| Crystal | Symmetry | Method | Result | observed |
|---|---|---|---|---|
| orthorhombic Rb(H₂SeO₃)(HSeO₃) | No. 19 | LAK | unit-cell parameter a 5.907 Å; unit-cell parameter b 6.279 Å; cell parameter along the c axis 17.751 Å | a = 5.919, b = 6.252, c = 17.951 Å (diffraction, on the paper's own axes) |
| L12 ThRh₃ | - | r2SCAN-L | unit-cell parameter a 4.134 Å | a = 4.11 Å (AuCu3 type, polycrystal, 298 K, about 2% off stoichiometry, Rh-poor, X-ray powder diffraction) |
| zincospiroffite (Zn₂Te₃O₈) | - | PBE+D3 | unit-cell parameter a 12.641 Å; unit-cell parameter b 5.227 Å; cell parameter along the c axis 11.825 Å; beta 99.68 ° | a = 12.681, b = 5.2, c = 11.786 Å (single crystal, single-crystal X-ray diffraction, on the paper's own axes) |
| cubic CeSn₃ | No. 221 | B3LYP | unit-cell parameter a 4.852 Å | a = 4.721 Å (powder, 293 K, X-ray diffraction) |
| cubic Ni₂ZrAl | No. 225 | LDA | unit-cell parameter a 5.999 Å | a = 6.12 Å |
| CsCl-type YIr | - | BLYP | unit-cell parameter a 3.484 Å | a = 3.4 Å |
| trigonal ZrSeS | No. 156 | r2SCAN0 | unit-cell parameter a 3.741 Å; cell parameter along the c axis 6.301 Å | - |
| tetragonal CeVO₄ | No. 141 | rVV10 | unit-cell parameter a 7.382 Å; cell parameter along the c axis 6.527 Å | a = 7.383, c = 6.485 Å (zircon, powder, XRD) |
| D03 Mn₃Si | - | MS2 | unit-cell parameter a 5.577 Å | a = 5.722 Å (BiF3 type, superstructure cell) |
| orthorhombic Ba₂In₂Se₅ | No. 61 | B3LYP | unit-cell parameter a 12.690 Å; unit-cell parameter b 14.093 Å; cell parameter along the c axis 13.610 Å | a = 12.225, b = 13.657, c = 13.182 Å (diffraction, on the paper's own axes) |
| La2S3 | Pnma | PBEsol | unit-cell parameter a 7.489 Å; unit-cell parameter b 4.118 Å; cell parameter along the c axis 15.638 Å | a = 7.66, b = 4.22, c = 15.95 Å (diffraction, on the paper's own axes) |
| monoclinic BiCdO₂Cl | No. 11 | PBE+D3 | unit-cell parameter a 6.094 Å; unit-cell parameter b 4.190 Å; cell parameter along the c axis 7.595 Å; beta 100.64 ° | a = 7.588, b = 4.14, c = 6.059 Å (293 K, powder X-ray diffraction, on the paper's own axes) |
| orthorhombic AgNbO₃ | No. 57 | LAK | unit-cell parameter a 5.679 Å; unit-cell parameter b 5.751 Å; cell parameter along the c axis 15.654 Å | a = 5.547, b = 5.604, c = 15.642 Å (polycrystal, 295 K, on the paper's own axes) |
| orthorhombic ErBiW₂O₉ | No. 62 | B3LYP | unit-cell parameter a 32.319 Å; unit-cell parameter b 5.696 Å; cell parameter along the c axis 3.967 Å | a = 32.112, b = 5.64, c = 3.958 Å (293 K, diffraction, on the paper's own axes) |
| 2H-MoSe₂ | - | r2SCAN+rVV10 | unit-cell parameter a 3.305 Å; cell parameter along the c axis 13.092 Å | a = 3.29, c = 12.89 Å (2H) |
| orthorhombic CoP | - | vdW-DF2 | unit-cell parameter a 5.198 Å; unit-cell parameter b 3.405 Å; cell parameter along the c axis 5.788 Å | a = 5.08, b = 3.28, c = 5.59 Å (powder X-ray diffraction, on the paper's own axes) |
| tetragonal Cs₂PdSe₈ | No. 142 | optB88-vdW | unit-cell parameter a 15.077 Å; cell parameter along the c axis 12.919 Å | - |
| BaGa2Ge2O8 | P21/c | r2SCAN0 | unit-cell parameter a 8.753 Å; unit-cell parameter b 9.901 Å; cell parameter along the c axis 9.343 Å; beta 90.35 ° | - |
| hexagonal Sc₅Ga₃ | No. 193 | r2SCANh | unit-cell parameter a 8.068 Å; cell parameter along the c axis 5.978 Å | a = 8.067, c = 6.036 Å (Si3Mn5 type) |
| tetragonal Fe₂As | No. 129 | vdW-DF2 | unit-cell parameter a 3.988 Å; cell parameter along the c axis 5.761 Å | a = 3.634, c = 5.985 Å (Cu2Sb type) |
| orthorhombic MnGeO₃ | No. 61 | r2SCAN+D4 | unit-cell parameter a 5.452 Å; unit-cell parameter b 19.258 Å; cell parameter along the c axis 9.207 Å | a = 5.477, b = 19.267, c = 9.248 Å (diffraction, on the paper's own axes) |
| L10 TiRh | - | SCAN | unit-cell parameter a 2.924 Å; cell parameter along the c axis 3.405 Å | a = 2.988, c = 3.35 Å (diffraction) |
| D023 HfAl₃ | - | rVV10 | unit-cell parameter a 4.001 Å; cell parameter along the c axis 17.195 Å | a = 3.99, c = 17.15 Å (X-ray diffraction) |
| orthorhombic YTe₃ | No. 63 | LAK | unit-cell parameter a 4.379 Å; unit-cell parameter b 27.065 Å; cell parameter along the c axis 4.380 Å | - |